First-principles data

1. CaRhNiSn2 (I-4m2): DFT (PBEsol) lowest ω_opt(Γ) (< 0 if imaginary) 62.77 cm⁻¹
2. CdGe2O5 (#15): DD-RSH-CAM computed min. direct gap 5.244 eV
3. BaCaAg2Te2F2 (#99), at the lattice parameters of BaSrAg2Te2F2: DFT (PBEsol) (remark: doubtful) average high-frequency dielectric constant 6.912, mean long-wavelength refractive index 2.629
4. MgGeTe2 (#166): DFT (PBEsol) cell volume per atom 26.0 Å3/atom
5. ZrNiZnAl (#164): DFT (LDA) electronic density of states near the Fermi level (within about 0.2 eV) 0.463 states/eV per atom
6. B2PAs (#115), +3% shear deformation between [100] and [001]: hybrid DFT (HSE06) computed min. direct gap 1.962 eV
7. Rb2TlSbO4 (Imm2), on the lattice of Rb2TlPO4: mBEEF computed energy gap 3.30 eV
8. GaAl2As2Sb (I-4m2): PET-MAD-S 1.6 (machine-learned potential) (remark: without LO-TO splitting) highest-frequency Γ mode without LO–TO splitting 361 cm⁻¹
9. Ni2In3 (#164): BEEF-vdW lowest ω_opt(Γ) (< 0 if imaginary) 100.6 cm⁻¹
10. CsCu4S3 (#123): PET-OMat-S (machine-learned potential) cell volume per atom 19.1 Å3/atom
11. Fe2Pd4CuPt (Cmmm): DFT (PBEsol) ΔH_f -0.09 eV/atom
12. MgSnBr6 (#148): DFT (PBEsol) cell volume per atom 28.0 Å3/atom
13. 3R-MoS2 (#160), at 1 GPa: HSE06+D3(BJ) computed energy gap 1.17 eV
14. KInO2 (#160): DFT (PBEsol) (remark: doubtful: two programs disagree under PBEsol) lattice thermal conductivity (κ_xx + κ_yy + κ_zz)/3 at 300 K 9.547 W/m-K, isotropic average of the lattice thermal conductivity tensor at 300 K in the absence of isotopic disorder 9.602 W/m-K
15. YSc2GaN4 (#6): hybrid DFT (HSE06) lowest ω_opt(Γ) (< 0 if imaginary) 94.19 cm⁻¹
16. ZrSe2Br2 (C2/m), -1.2% biaxial strain in the (001) plane: HSE06+D3 (remark: without LO-TO splitting) highest-frequency Γ mode without LO–TO splitting 335 cm⁻¹
17. CsRbAu2Cl2F4 (#8): DFT (r2SCAN) static dielectric constant 4.9
18. AlNiCu (#99): SevenNet-0 (machine-learned potential) elastic constant C11 144.2 GPa, elastic constant C12 172.6 GPa, elastic constant C13 142.4 GPa, elastic constant C33 226.6 GPa, elastic constant C44 55.62 GPa
19. HfZnNiAl (#216): DFT (r2SCAN) electronic density of states near the Fermi level (within about 0.2 eV) 0.346 states/eV per atom, average Fermi velocity 6.464 10⁵ m/s, isotropically averaged Drude plasma energy 5.294 eV, (ρλ)_avg over directions 12.23 10⁻¹⁶ Ω m²
20. GaAl2BN4 (I-4), at 9 GPa: DFT (LDA) cell volume per atom 9.0 Å3/atom
21. T′-La2CuO4 (#139), +2% (110) biaxial strain: DFT (r2SCAN) (remark: without LO-TO splitting) highest-frequency Γ mode without LO–TO splitting 479 cm⁻¹ [measured: unstrained La2CuO4 (Cmce): highest zone-centre phonon 684 cm⁻¹ (10 K, infrared reflectance with Kramers-Kronig analysis)]
22. CsCl-type FeV, -1% (001) biaxial strain: PBEsol+DMFT highest long-lived on-site d-electron moment in the paramagnetic (PM) phase 0.918 μB, largest instantaneous d-electron local moment 1.924 μB, quasiparticle mass enhancement 2.146
23. InB2AsSb2 (#156): BEEF-vdW elastic constant C33 29.21 GPa, elastic constant C44 0.57 GPa, ν (Hill average) 0.353
24. BaPbO3 (R-3): SevenNet-0 (machine-learned potential) ΔH_f -1.73 eV/atom
25. hexagonal Y2O3 (#164), +2.4% biaxial strain parallel to (0001), zero out-of-plane strain: DD-r²SCANH computed min. direct gap 6.832 eV [measured: unstrained Y2O3 (Ia-3): band gap 5.5 eV]
26. AgSi2P3 (#44): PET-OMat-S+D3(BJ) (machine-learned potential) bulk modulus 91 GPa
27. SrNb2O6 (#12): vdW-DF-C09 computed energy gap 3.44 eV [measured: SrNb2O6 (P21/c): band gap 4.18 eV (powder, UV-vis diffuse reflectance absorption edge)]
28. AgPdSn (R-3m): PET-OMAD-S (machine-learned potential) elastic constant C44 12.47 GPa, ν (Hill average) 0.397, longitudinal sound speed in the polycrystalline material 3.380 km s⁻¹, aggregate shear-wave velocity V_S 1.399 km s⁻¹, Debye temperature from elastic constants 174.3 K
29. CsAuZnSe2 (#67): DSH computed energy gap 3.47 eV
30. tetragonal FeSi2, uniaxial strain ε = +1% along [001]: vdW-DF3-opt1 electronic density of states near the Fermi level (within about 0.2 eV) 0.407 states/eV per atom, average Fermi velocity 2.435 10⁵ m/s, energy relative to the unstrained structure 1.595 meV/atom, uniaxial normal stress (compression negative) 4.138 GPa
31. YCoZnAl2 (I4mm): SCAN (remark: doubtful: it includes the strain energy of another functional's geometry) ΔH_f -0.44 eV/atom
32. Pb3Bi2Te6 (#166): DFT (LDA) lowest ω_opt(Γ) (< 0 if imaginary) 23.79 cm⁻¹